First-principles data

With MS1, we obtain for Cu2NiSn (space group R3m, #160) (remark: doubtful: it includes the strain energy of another functional's geometry) a formation energy of 0.0 eV per atom. When Cu2NiSn (alloy, Fm-3m) is measured, the formation enthalpy is -56.39 kJ/mol (298 K, tin solution drop calorimetry).
Calculations on IrTeBr (space group C2/m, #12) with rev-vdW-DF2 yield a formation energy of -0.3 eV per atom.
With r²SCAN+rVV10, we obtain for TaMo2Se2Te4 (space group P3m1) a formation energy of -0.5 eV per atom.
With PBEsol, we obtain for H4MnNBr3 (space group P6_3, #173) (remark: not the ground state) a formation energy of -0.7 eV per atom.
With LDA, we obtain for IrCo2Ni2Al5 (space group R3m, #160) (remark: doubtful: it includes the strain energy of another functional's geometry) a formation energy of -0.7 eV per atom.
Calculations on Sr2Y2O5 (space group P4/mmm, #123) with r2SCAN yield a formation energy of -3.3 eV per atom.
Calculations on ordered Ga0.5Al0.5Te (space group P-6m2, #187) with r²SCAN+D3(BJ) yield a formation energy of -0.4 eV per atom.
Calculations on SrIrNi (space group Imma, #74) with r²SCAN-L (remark: doubtful: it includes the strain energy of another functional's geometry) yield a formation energy of -0.2 eV per atom.
Calculations on C26H10N4O4 (space group P-1, #2) with vdW-DF2 (remark: doubtful: it includes the strain energy of another functional's geometry) yield a formation energy of -0.1 eV per atom.
With mBEEF, we obtain for Fe5Hg (space group Cmmm) (remark: doubtful: it includes the strain energy of another functional's geometry) a formation energy of 0.2 eV per atom.
Calculations on MgGeO2 (space group I4mm, #107) with r²SCAN+D3(BJ) yield a formation energy of -2.0 eV per atom.
With PET-MAD-S 1.6 (machine-learned potential), we obtain for Zr5Zn2Al (space group I4/mmm, #139) a formation energy of -0.3 eV per atom.